First-principles data

PbSnS2 [Amm2], +1% biaxial strain in the (001) plane by RS-DDH => calculated direct band gap 1.127 eV
tetragonal Cu2Gd2S5 [P42/m] by PET-OMat-S (machine-learned potential) => heat of formation -1.15 eV/atom
cubic SiTa6W [Pm-3] by r2SCAN+rVV10 => density of states N(E) averaged over approximately EF ± 0.2 eV 0.717 states/eV per atom
GaB2P2Sb [P3m1] by MS2 => electron band mass 0.33 m₀
ZrTi3S8 [C2/m] by HSE06+D3 => density 3.248 g/cc, mean nearest-neighbour (NN) spacing 2.428 Å
monoclinic MoSSe3Sn [Pm] by HSE06 => calculated VBM–CBM gap 0.00 eV
monoclinic C10H4Br2N4S4 [P21/c], at 3 GPa by r2SCAN+D3(BJ) => largest H–ligand distance in the first coordination shell 1.080 Å, relative volume change -13.66 %
rhombohedral BaIn4IrRh2 [R-3m], +4.5% biaxial strain in the (11-20) plane, other dimensions held by r2SCAN+SOC => density of states N(E) averaged over approximately EF ± 0.2 eV 0.580 states/eV per atom
tetragonal Fe2Pb3Rh8SnZn2 [I4/mmm], +1.6% uniaxial strain along [001], other dimensions held by PBEsol => density of states N(E) averaged over approximately EF ± 0.4 eV 0.689 states/eV per atom, near-EF spin polarization -52.98 %, largest local magnetic moment (spin contribution) 3.181 μ_B, total energy per atom referenced to zero strain 2.822 meV per atom, uniaxial stress σ (positive in tension) 3.730 GPa
Se2O [C2] by r2SCAN+D3(BJ) => density 4.825 g/cc, mean nearest-neighbour (NN) spacing 1.870 Å, lattice parameter a 6.766 Å, b-axis length 4.111 Å, lattice constant c 4.305 Å, cell angle beta (conventional cell) 90.45 °
trigonal CaCl6Sn [P312] by PBEsol => calculated direct band gap 2.537 eV
orthorhombic Lu2S3 (lutetium sulfide) [Fddd] by HSE06 => calculated VBM–CBM gap 2.63 eV; vs observed: Lu2S3 (R-3c): band gap 3.2 eV
Cr2Ni2AgAu3 [Fmmm], on the lattice of Cr2Pd2AgAu3 by r2SCAN+rVV10 => total magnetic moment per atom 1.08 μ_B/atom
tetragonal AlKSe2 [I-42d], at 2 GPa by evGW@r2SCAN => calculated direct band gap 4.923 eV
trigonal AsBrTe [P3m1], on the lattice of TeAsI by PBEsol+D3(BJ) => hole effective mass (harmonic mean over directions) 0.726 m₀
monoclinic BrI3Ta [C2/m] by LDA => heat of formation -1.06 eV/atom
orthorhombic MoPdPt [Cmmm] by r2SCAN+SOC => cell volume per atom 15.1 Å³ per atom
B6NP5 [Pmm2], +1.5% biaxial strain in the (001) plane by PBEsol => energy at which optical absorption first reaches 10 per micrometre 3.396 eV, reflectance R at λ = 589 nm 28.87 %, real refractive index (589 nm) 3.321, imaginary refractive index (589 nm) 0.077, real refractive index (193 nm) 3.036, imaginary refractive index (193 nm) 3.529
rhombohedral MgPbSSe [R3m] by PET-OMat-S (machine-learned potential) => cell volume per atom 23.8 Å³ per atom
monoclinic BGa2Mn2Y2 [C2/m], +1% biaxial strain in the (100) plane, other dimensions held by AM05 => calculated VBM–CBM gap 0.00 eV
MgCu2SiSe4 [Pmn21], +4.5% biaxial strain in the (010) plane by MACE-MPA-0 (machine-learned potential) => total energy per atom referenced to zero strain 23.02 meV per atom, avg. in-plane stress (+ = tension) 3.578 GPa
hexagonal FeSi3Zr2 [P63/mmc] by r2SCAN => c33 371.8 GPa, c44 117.0 GPa, ν_VRH 0.244, longitudinal wave speed cL in a polycrystal 7.231 km/s, speed of sound (shear waves, polycrystal) 4.208 km/s, Debye temperature from elastic constants 570.0 K
triclinic AgAlBr3Cl [P1] by SCAN+rVV10 => electron band mass 0.40 m₀
Cd2Hg3Se2TeS2 [Pm], at 4.5 GPa by SOGGA => cell volume per atom 25.3 Å³ per atom